Calculated properties

hybrid DFT (HSE06) gives tetragonal Nb$_5$Te$_4$ (101) in I4/m (t$_{film}$ = 10.3 Å) a calculated band-gap energy of 0.00 eV.
vdW-DF-cx gives $\mathrm{Y_{Sn}}$ in alpha-tin (1 of 32 replaced) (remark: doubtful) a substitution energy E$_{sub}$ of 0.94 eV.
DFT (LDA) predicts that the (001) surface of IrIn2O6 in P42/mnm (14.7 Å film) has a calculated band-gap energy of 0.00 eV.
r2SCAN+rVV10 gives cubic MgPtNiAl (110) in F$\bar{4}$3m (t$_{film}$ = 8.5 Å) an E$_{surf}$ of 1.55 J m⁻².
rMS-RPBEl predicts that tetragonal Sc$_2$FeAg in P4/mmm has an electronic DOS in a window of about ±0.2 eV centered on the Fermi energy of 0.473 states/eV per atom and a Fermi-surface average of v$_F$ of 5.024 10⁵ m/s.
MACE-MPA-0 (machine-learned potential) predicts that trigonal PdNiAuIn$_2$ (11$\bar{2}$0) in P3m1 (t$_{film}$ = 8.8 Å) has an E$_{surf}$ of 0.77 J m⁻².
DFT (r2SCAN) gives orthorhombic TiNbSi$_4$ (110) in F222 (t$_{film}$ = 6.2 Å) (remark: doubtful: it includes the strain energy of another functional's geometry) an E$_{surf}$ of 2.51 J m⁻².
DFT (r2SCAN) predicts that $\mathrm{As_{i}}$ (q = 0) in tetragonal La$_2$Ir$_4$GeAs$_3$ in P$\bar{4}$m2 (30-site supercell, all Δμ = 0 relative to the elemental phases) has a ΔE$_f$ of 3.35 eV.
DFT (r2SCAN) gives $\mathrm{Zr_{Nb}}$ (14-fold site) in trigonal Ta$_2$Nb$_2$W$_7$Mo in P3m1 (1 of 6 replaced) a lattice parameter a of 4.541 Å, a length of lattice vector c of 11.11 Å, an average of the 14 shortest interatomic distances from the doping site of 2.989 Å and a relative change in volume per atom of 0.457 %.
HSE06+D3 predicts that SrCaI4 in P2/m has a calculated E$_g$ (direct) of 4.722 eV and a direction-averaged hole mass m$_h$ (harmonic mean) of 0.874 m₀.
Experiment gives MgSe (Fm-3m) a refractive index of 2.44 (rock salt, at 589 nm). r2SCAN+rVV10 gives rock-salt magnesium selenide in Fm$\bar{3}$m a photon energy at which the absorption coefficient reaches 10 μm⁻¹ of 4.285 eV, a spectral reflectance at 589 nm of 19.43 %, a refractive index at 589 nm of 2.577, an Im(ñ) at 589 nm of 0.000, a refractive index at 193 nm of 2.178 and an Im(ñ) at 193 nm of 2.463.
DFT (r2SCAN) predicts that tetragonal Co$_2$Pt$_2$NiAl (110) in P4mm (t$_{film}$ = 7.6 Å) has an E$_{surf}$ of 1.99 J m⁻².
LAK gives rhombohedral Sn$_6$B$_3$O$_9$Br$_2$Cl in R3 an effective mass of electrons of 0.83 m₀.
DFT-PBEsol predicts that Co2Ga2Ge in P-3m1 has an elastic stiffness c33 of 307.5 GPa, an elastic stiffness c44 of 76.90 GPa, a Hill-averaged Poisson ratio of 0.290, a polycrystalline P-wave velocity of 5.705 km s⁻¹, a transverse sound velocity v$_t$ of the polycrystalline aggregate of 3.102 km s⁻¹ and a θ$_D$ from elastic constants of 435.9 K.
DFT (r2SCAN) predicts that the (110) surface of YAl in Pm-3m (5.0 Å film) has an electronic DOS in a window of about ±0.2 eV centered on the Fermi energy of 0.709 states/eV per atom.
DFT-PBEsol predicts that $\mathrm{Vac_{V}}$ (q = 0) (site 3 of 5) in orthorhombic V$_{12}$AuGa$_3$ in Pmmm (32-site supercell, all Δμ = 0 relative to the elemental phases) has a ΔE$_f$ of 2.04 eV.
DFT-PBEsol predicts that VNb2TaO8 in Imm2 (remark: not the ground state) has a calculated band-gap energy of 0.00 eV.
hybrid DFT (HSE06) predicts that orthorhombic ScBiO$_3$ (100) in Pnma (t$_{film}$ = 8.8 Å) has an average distance from each atom to its closest neighbor of 2.088 Å, a vertical distance between the film's topmost and bottommost nuclei of 7.652 Å and a shortest interatomic contact of 1.981 Å.
DFT (r2SCAN) gives Li4SeO5 in C2/c a cell volume per atom of 9.6 Å3/atom.
DFT-PBEsol gives $\mathrm{Hf_{V}}$ (13-fold site) in orthorhombic divanadium phosphide in Pnma (1 of 16 replaced) a substitution energy E$_{sub}$ of -0.51 eV.
When undoped LaNbO4 (monoclinic fergusonite, C2/c) is measured, the band gap is 4.35 eV (powder, UV-vis diffuse reflectance). hybrid DFT (HSE06) predicts that Lu substituting for Nb in fergusonite LaNbO4 in C2/c (1 in 4) has a calculated maximum gap around the Fermi energy of 3.296 eV, a calculated energy gap between occupied and unoccupied states of 1.729 eV, a net spin magnetisation per cell of 2 Bohr magnetons and a maximum spin magnetic moment on a single atom of 0.816 Bohr magnetons.
DFT (r2SCAN) predicts that trigonal Ba$_3$P$_2$O$_2$Se$_6$ in P$\bar{3}$m1 has a cell volume per atom of 28.1 Å3/atom.
DFT-PBEsol predicts that BaSrBi4S12 in C2/m has a calculated band-gap energy of 0.00 eV.
r2SCAN+D3(BJ) predicts that Al substituting for Nb in Zr3NbTe8 in R-3m (1 in 4) has an electronic DOS in a window of about ±0.4 eV centered on the Fermi energy of 0.386 states/eV per atom.
hybrid DFT (HSE06) predicts that orthorhombic Fr$_4$RbBr$_5$ (100) in Immm (t$_{film}$ = 5.1 Å) has a calculated E$_g$ (direct) of 4.821 eV.
BLYP gives tetragonal LaAu$_2$GaSi in P4/nmm (remark: doubtful: it includes the strain energy of another functional's geometry) an E$_f$ of -0.54 eV/atom.
vdW-DF-cx gives monoclinic Hf$_3$PTe$_3$ (010) in P2$_1$/m (t$_{film}$ = 7.6 Å) (remark: doubtful: it includes the strain energy of another functional's geometry) an E$_{surf}$ of 1.19 J m⁻².
SOGGA gives tetragonal Ti$_3$Fe$_4$Ga (110) in P4/mmm (t$_{film}$ = 4.1 Å) (remark: doubtful) a WF of 4.27 eV.
DFT (r2SCAN) predicts that $\mathrm{Cr_{Mn}}$ in tetragonal MnFePt$_3$Ni$_3$ in P$\bar{4}$m2 (1 of 4 replaced) has an electronic DOS in a window of about ±0.4 eV centered on the Fermi energy of 0.516 states/eV per atom, a spin polarization near E$_F$ of -21.46 %, a net spin magnetisation per cell of 41.33 Bohr magnetons and a maximum spin magnetic moment on a single atom of 4.005 Bohr magnetons.
r2SCAN+rVV10 predicts that trigonal Fe$_2$Co$_3$Ga (10$\bar{1}$0) in P$\bar{3}$m1 (t$_{film}$ = 10.3 Å) (remark: doubtful: it includes the strain energy of another functional's geometry) has an E$_{surf}$ of 2.97 J m⁻².
rev-vdW-DF2 predicts that monoclinic V$_2$Mo$_2$S$_4$Te$_3$Se in Pm has a magnetic moment of 0.12 μ_B/atom.
DFT (LDA) gives orthorhombic Cs$_2$IrOCl$_5$ in Cmcm a maximum spin magnetic moment on a single atom of 0.942 Bohr magnetons.